At the LDA level, ErCl3 (space group C2/m) shows a volume per atom of 27 Å³ per atom.

According to PBE+D3, TeI4 (space group I41/amd) has a volume per atom of 41 Å³ per atom.

According to AM05, cubic FeO4V2 (space group No. 227) has a modulus of elasticity in shear (isotropic) of 47.9 GPa, a Young's modulus (isotropic average) of 132 GPa, a ν (polycrystalline) of 0.378, an elastic stiffness c11 of 234 GPa, an elastic stiffness c12 of 154 GPa and an elastic stiffness c13 of 154 GPa.

According to r2SCANh, monoclinic BiCdClO2 (space group No. 11) (at the r2SCAN+rVV10 geometry) has a calculated Eg of 4.2 eV.

According to PBE0, hexagonal Mn3Ge (space group P63/mmc) has a spin moment per Mn atom of 4.28 μB. Measurements on it find an ordered moment of 2 μB (hexagonal, for Mn, neutron diffraction).

According to r2SCAN+D4, Al2MgO4 spinel has a static dielectric constant ε0 of 8. When it is measured, the static permittivity is 7.99 (microwave measurement).

According to r²SCAN, hcp Tl has a longitudinal sound speed of 1.89 km s⁻¹, a transverse acoustic velocity of 0.719 km s⁻¹ and a θD of 76.0 K. In experiments on Tl (P63/mmc), the longitudinal speed of sound is 1630 m/s (293 K), the transverse speed of sound is 480 m/s and the Debye temperature is 78.5 K (α, A3).

According to r2SCAN+rVV10, L12 YPt3 (space group Pm-3m) has a ΔHf of -1.1 eV atom⁻¹. Measurements on it find a formation enthalpy of -347.6 kJ/mol (direct synthesis calorimetry).

At the GGA-PBEsol level, α-IrV shows a spin moment per V atom of 0.00 μB.

According to r2SCAN with independent particles and HSE06's gap, where absorption reaches 1 per μm, orthorhombic Ag5S4Sb (space group No. 36) (geometry optimized with r2SCAN) has a calculated optical band gap energy of 1.75 eV. Measurements on Ag5S4Sb (Cmc21) find a band gap of 1.62 eV (stephanite, powder, diffuse reflectance spectroscopy).

According to optB86b-vdW, Rb2In2(Te4O10)(TeO3)2 (space group P-1) has a ΔHf of -1.4 eV atom⁻¹.

At the r²SCAN level, pyrite-type RuS2 (space group Pa-3) shows a ΔHf of -0.7 eV atom⁻¹. Experimentally, it has a formation enthalpy of -47 kcal/mol (298 K).